Calculated properties

| Formula | Symmetry | Case | observed | Method | Volume [Å³ per atom] |
|---|---|---|---|---|---|
| cubic boron monophosphide | - | biaxially strained by -1.5% in the (001) plane | unstrained BP (F-43m): volume 11.68 Å³/atom (diffraction) | MACE-MPA-0 (machine-learned potential) | 11.4 |
| rutile (titanium(IV) oxide) | - | [100] axis strained uniaxially by +1% | unstrained TiO2 (P42/mnm): volume 10.38 Å³/atom (diffraction) | Buckingham (force field) | 10.1 |
| HfMoN2 | #156 | - | - | r2SCAN | 10.9 |
| Nb3Ru4Ti | #123 | biaxially strained by -2.4% in the (001) plane | - | PBE | 15.6 |